Formula & Symmetry & System & Theory & Remark & Result & experiment \\
\hline
hafnium carbide (HfC) & I4/mmm & neutral vacancy on the Hf sublattice (V$_{\mathrm{Hf}}$), 32-atom supercell at -0.8% (001) epitaxial strain & GGA-PBE & - & electronic DOS in a window of about ±0.4 eV centered on the Fermi energy 0.250 states/eV per atom & - \\
Si$_{3}$C & R3m & - & GGA-PBE & - & volume 14.8 Å³/atom & - \\
α-quartz GeO2 & P3221 & (0001) surface, 9.5 Å film & PET-OMAD-S+D3(BJ) (machine-learned potential) & - & surface energy σ 1.03 J m⁻² & - \\
Al$_{2}$Cu & - & slab cut parallel to the (100) plane, approximately 9 Å thick & GGA-PBEsol & - & computed VBM–CBM gap 0.00 eV & - \\
molybdenum mononitride (MoN) & P3m1 & neutral native N interstitial (N$_{\mathrm{i}}$), 36-atom supercell & GGA-PBEsol & - & maximum host-atom displacement 0.641 Å & - \\
InAl$_{2}$N$_{3}$ & - & slab cut parallel to the (11$\bar{2}$0) plane, film thickness ~10 Å, plane indexed on the ordered lattice & HSE06@PBE & - & computed VBM–CBM gap 2.16 eV & - \\
Ag2CO3 & P21/m & (001) surface, 4.9 Å film & GGA-PBEsol & - & electron affinity χ 4.30 eV & - \\
TaWN$_{2}$ & P3m1 & (11$\bar{2}$0) surface, 6.1 Å thick layer & GGA-PBEsol & - & mean NN distance 1.967 Å; separation of the film's two opposite outermost atomic planes 4.938 Å; shortest interatomic distance d$_{min}$ 1.926 Å & - \\
CaLa & Pm-3m & - & GGA-PBEsol & - & lattice parameter a 4.218 Å; density 3.960 g/cc; mean NN distance 3.653 Å; average distance from La to its 8 nearest neighbors 3.653 Å & - \\
RuIr$_{2}$NiAl$_{4}$ & Pmmm & - & r²SCAN & - & Debye temperature Θ$_{D}$ from the average sound velocity 495.7 K & - \\
fluorite calcium fluoride & - & (111) surface, 12.6 Å thick layer & r²SCAN & - & IP 8.50 eV & CaF2 (Fm-3m): ionisation energy 11.96 eV (printed as work function, counted from valence band top) \\
Fe$_{2}$PtPd & I4/mmm & - & EAM (force field) & - & frequency of the lowest Γ-point optical mode (negative values denote imaginary frequencies) 105.0 1/cm & - \\
Hg2SSe & P3m1 & - & Stillinger-Weber (force field) & - & Voigt–Reuss–Hill shear modulus 21.30 GPa; Young's modulus (Voigt–Reuss–Hill average) 57.09 GPa; second-order elastic constant C$_{11}$ 89.76 GPa; second-order elastic constant C$_{12}$ 46.86 GPa; second-order elastic constant C$_{13}$ 42.13 GPa; second-order elastic constant C$_{33}$ 93.57 GPa & - \\
GeSi$_{5}$ & P2/m & As substituting for Si (As$_{\mathrm{Si}}$) (site 3 of 5), site fraction 1/20 & GGA-PBE & - & lattice parameter a 6.780 Å; lattice parameter b 3.902 Å; lattice parameter c 9.509 Å; average distance from the dopant site to its 4 nearest neighbors 2.468 Å; ΔV/V (per-atom volumes) 0.303 % & - \\
Ni$_{2}$MnIn & Fm$\bar{3}$m & (110) surface, 4.2 Å thick layer & GGA-PBEsol & - & electronic DOS in a window of about ±0.2 eV centered on the Fermi energy 0.701 states/eV per atom; spin polarization near the Fermi level -14.62 %; largest on-site spin moment 3.561 Bohr magnetons & - \\
PbSnSTe & R3m & (11$\bar{2}$0) surface, 4.4 Å thick layer & HSE06@PBE & - & electron affinity χ 3.31 eV & - \\
platinum digermanide (PtGe$_{2}$) & Pnnm & neutral vacancy on the Pt sublattice (V$_{\mathrm{Pt}}$), 24-site supercell, μ_Ge at the Ge-rich limit & GGA-PBEsol & - & formation energy 1.34 eV & - \\
La$_{2}$SO$_{6}$ & C2/c & (001) surface, 7.9 Å thick layer & GGA-PBE & - & IP 4.79 eV & - \\
ordered ZnSe$_{0.25}$S$_{0.75}$ & Cm & - & GGA-PBE & - & volume 20.9 Å³/atom & - \\
NaTaN$_{2}$ & R$\bar{3}$m & - & r²SCAN & - & lattice parameter a 3.124 Å; lattice parameter c 16.88 Å; density 8.098 g/cc; mean NN distance 2.204 Å; shortest interatomic distance d$_{min}$ 2.108 Å & a = 3.13, c = 17.013 Å (293 K, powder X-ray diffraction) \\
epsilon-FeSi-type nickel monosilicide & - & neutral interstitial C (C$_{\mathrm{i}}$), 32-atom supercell & GGA-PBEsol & - & electronic DOS in a window of about ±0.4 eV centered on the Fermi energy 0.335 states/eV per atom & - \\
CrWMoO$_{9}$ & P2/m & - & GGA-PBE & doubtful: the cell and its end members may not have kept one structure & excess enthalpy over a mechanical mixture of Cmmm W$_{2}$MoO$_{9}$ and Cmmm Cr$_{2}$MoO$_{9}$ 16.79 meV/atom & - \\
B32 LiZn & - & (111) surface, 10.7 Å thick layer & revPBE & - & work function φ 2.27 eV & - \\
orthorhombic palladium disulfide & Pbca & Cl substituting for S (Cl$_{\mathrm{S}}$), site fraction 1/16 & rVV10 & - & electronic DOS in a window of about ±0.4 eV centered on the Fermi energy 0.258 states/eV per atom & - \\